Computed values

Na2BeGeAs2 (P3m1) by HSE => volume 21 Å³ per atom
C30H12O4 (P-1), at 2 GPa by DSH => calculated smallest direct gap 2.399 eV [observed: C30H12O4 (P-1): optical gap 2.2 eV (film, UV-vis absorption onset)]
MgCd3Se3Te (Pmm2), on the lattice of MgPb3Se3Te by N12 (remark: doubtful: a control may not isolate what it is meant to, or may not be quite as described) => reflectance at 589 nm 37.79 %, refractive index at 589 nm 3.832, extinction coefficient at 589 nm 1.136, refractive index at 193 nm 1.834, extinction coefficient at 193 nm 1.861
C2H12B2N2 (P21/c, No. 14) by HSE06+D3(BJ) => calculated band gap 7.6 eV
Nb3Mn5Co3Ga (P3m1, No. 156) by PET-OMat-S (machine-learned potential) => shear modulus (Hill average) 77.54 GPa, Young's modulus (Hill average) 204.5 GPa, elastic constant C11 301.0 GPa, elastic constant C12 133.6 GPa, elastic constant C13 126.3 GPa, elastic constant C33 315.6 GPa
SrCaCuP2 (Cmc21) by r²SCAN => density of states within about 0.2 eV of the Fermi level 0.529 states/eV per atom
In6TeSe2S3 (P3m1, No. 156) by r²SCAN (remark: doubtful: it includes the strain energy of another functional's geometry) => energy of formation -0.6 eV per atom
RuCuF6 (P-31c, No. 163) by BEEF-vdW => calculated band gap 0.0 eV
InAl4Sb4As (I-4, No. 82) by rSCAN => hole mass (harmonic mean over directions) 0.195 m_e
SnClI (Pnma, No. 62), +1% uniaxial strain along [010] by rev-vdW-DF2 => calculated smallest direct gap 2.385 eV
MnFe4PdPt2 (Pmmm) by r²SCAN => net moment 2.1 μB per atom
Y2C3 (I-43d) by r²SCAN => density of states within about 0.4 eV of the Fermi level 0.337 states/eV per atom